Al2PCl2Br in P2/m / PBE+D3(BJ) / calculated band gap 1.93 eV
orthorhombic Ag5PS4Cl2 in Amm2, (010) in-plane biaxial strain of +0.8% / DFT (LDA) / mean atomic volume 19.8 Å^3/atom [experimental value: unstrained Ag5PS4Cl2 (Amm2): volume 21.53 Å³/atom (diffraction)]
tetragonal ordered K0.5Na0.5AlTe2 in I422, uniaxial strain ε = +3% along [001] / DFT (r2SCAN) / mean atomic volume 31.8 Å^3/atom
tetragonal IrCoNiSi6 in I4mm / SevenNet-l3i5 (machine-learned potential) (remark: without LO-TO splitting) / highest Γ-point phonon frequency 383 cm-1
trigonal MoSeTe in P3m1, (0001) in-plane biaxial strain of +1.5% / rev-vdW-DF2 / energy relative to the unstrained structure 5.264 meV per atom / average in-plane stress (tensile positive) 2.471 GPa
monoclinic ordered TiS1.5Se0.5 in Cm / PBE+D3(BJ) / mean Ti-site bond distance (CN = 6) 2.461 Å
Tl2In2IClBr2 in P4mm / DFT-PBE / ε_∞ (isotropic average) 5.909
rhombohedral GeSi13 in R3 / GFN1-xTB (tight binding) / single-crystal elastic constant C13 44.89 GPa / single-crystal elastic constant C33 157.4 GPa / single-crystal elastic constant C44 41.24 GPa / ν (Hill average) 0.266 / theoretical Vickers hardness (H_v, empirical model) 6.915 GPa / speed of sound (longitudinal, polycrystalline) 7.829 km s⁻¹